B19 AuTi by LAK → density of states N(E) averaged over approximately E_F ± 0.2 eV 0.712 states/eV per atom, mean Fermi velocity ⟨v_F⟩ 3.691 10⁵ m/s, spin polarization ratio near the Fermi energy 7.00 %, largest atomic spin magnetic moment 0.938 μB [experiment: ordered moment = 0.15 μB (orthorhombic Pmma, for Ti, neutron diffraction)]
TaMoSSe3 in P3m1, -1% biaxial strain in the (0001) plane by PBE → density of states N(E) averaged over approximately E_F ± 0.2 eV 0.441 states/eV per atom
B2 MoW by LDA → density of states N(E) averaged over approximately E_F ± 0.2 eV 0.561 states/eV per atom, mean Fermi velocity ⟨v_F⟩ 6.139 10⁵ m/s
PtGe in P213 by PBEsol → density of states N(E) averaged over approximately E_F ± 0.2 eV 0.314 states/eV per atom
HfN4TiZr2 in No. 25 by PBEsol → density of states N(E) averaged over approximately E_F ± 0.2 eV 0.275 states/eV per atom
Ag3Cu2PdSn2 in No. 6 by LDA (VWN) → density of states N(E) averaged over approximately E_F ± 0.2 eV 0.306 states/eV per atom
CGe3 in No. 156 by PBE → density of states N(E) averaged over approximately E_F ± 0.2 eV 0.180 states/eV per atom, G_VRH 47.16 GPa, E_VRH 119.5 GPa, elastic stiffness constant C11 133.7 GPa, elastic stiffness constant C12 58.06 GPa, elastic stiffness constant C13 46.29 GPa
MoReS4 in No. 187 by LDA → density of states N(E) averaged over approximately E_F ± 0.2 eV 0.594 states/eV per atom, largest atomic spin magnetic moment 0.000 μB
Ir by PBEsol → density of states N(E) averaged over approximately E_F ± 0.2 eV 0.919 states/eV per atom, mean Fermi velocity ⟨v_F⟩ 7.843 10⁵ m/s, G_VRH 243.9 GPa, E_VRH 605.3 GPa, elastic stiffness constant C11 648.8 GPa, elastic stiffness constant C12 259.9 GPa [experiment: shear modulus = 220 GPa (298 K), Young's modulus = 530 GPa (fcc, 298 K, annealed), C11 = 600 GPa (fcc, 298 K, adiabatic), C12 = 242 GPa (fcc, 298 K)]
CuW in No. 166 by PBEsol → density of states N(E) averaged over approximately E_F ± 0.2 eV 0.620 states/eV per atom, mean Fermi velocity ⟨v_F⟩ 5.787 10⁵ m/s
CN2Zr3 in No. 164, +1.5% biaxial strain in the (11-20) plane by PBE → density of states N(E) averaged over approximately E_F ± 0.2 eV 0.316 states/eV per atom
Al2Ga in No. 139 by MS2 → density of states N(E) averaged over approximately E_F ± 0.2 eV 0.395 states/eV per atom
Fe3MnNiPt3 in No. 10 by LDA → density of states N(E) averaged over approximately E_F ± 0.2 eV 0.834 states/eV per atom, spin polarization ratio near the Fermi energy -22.67 %, largest atomic spin magnetic moment 3.064 μB
Hf3P2S3 in No. 189, +1% biaxial strain in the (0001) plane by PBEsol → density of states N(E) averaged over approximately E_F ± 0.2 eV 0.140 states/eV per atom
TaW2Si6 in C222 by PBE → density of states N(E) averaged over approximately E_F ± 0.2 eV 0.255 states/eV per atom
MoSe4Ti in No. 187 by PBE+D3(BJ) → density of states N(E) averaged over approximately E_F ± 0.2 eV 0.230 states/eV per atom
C4HfMoTa2 in No. 160, -3% uniaxial strain along [1-100] by r2SCAN → density of states N(E) averaged over approximately E_F ± 0.2 eV 0.297 states/eV per atom, strain energy per atom 16.62 meV per atom, tension-positive uniaxial stress -15.90 GPa
NbWV2Si4 in Pmm2 by r2SCAN → density of states N(E) averaged over approximately E_F ± 0.2 eV 0.516 states/eV per atom
AgAl in P-6m2, +2% biaxial strain in the (0001) plane, other dimensions held by PBE+SOC → density of states N(E) averaged over approximately E_F ± 0.2 eV 0.262 states/eV per atom, mean Fermi velocity ⟨v_F⟩ 9.799 10⁵ m/s
layered perovskite Sr2RuO4 in I4/mmm, -0.8% biaxial strain in the (001) plane by revPBE → density of states N(E) averaged over approximately E_F ± 0.2 eV 0.480 states/eV per atom, largest atomic spin magnetic moment 0.014 μB
fluorite-type CoSi2 in No. 225, -0.75% biaxial strain in the (110) plane by revPBE → density of states N(E) averaged over approximately E_F ± 0.2 eV 0.356 states/eV per atom, mean Fermi velocity ⟨v_F⟩ 7.219 10⁵ m/s, strain energy per atom 1.450 meV per atom, mean in-plane stress σ_∥ (positive = tensile) -2.330 GPa
half-Heusler AuBiCa by PBEsol → density of states N(E) averaged over approximately E_F ± 0.2 eV 0.117 states/eV per atom
HfCrFe2 in P4/mmm, -3.6% uniaxial strain along [001], other dimensions held by LDA → density of states N(E) averaged over approximately E_F ± 0.2 eV 1.138 states/eV per atom, mean Fermi velocity ⟨v_F⟩ 2.010 10⁵ m/s
NiPt3Si4 in No. 6 by revPBE → density of states N(E) averaged over approximately E_F ± 0.2 eV 0.264 states/eV per atom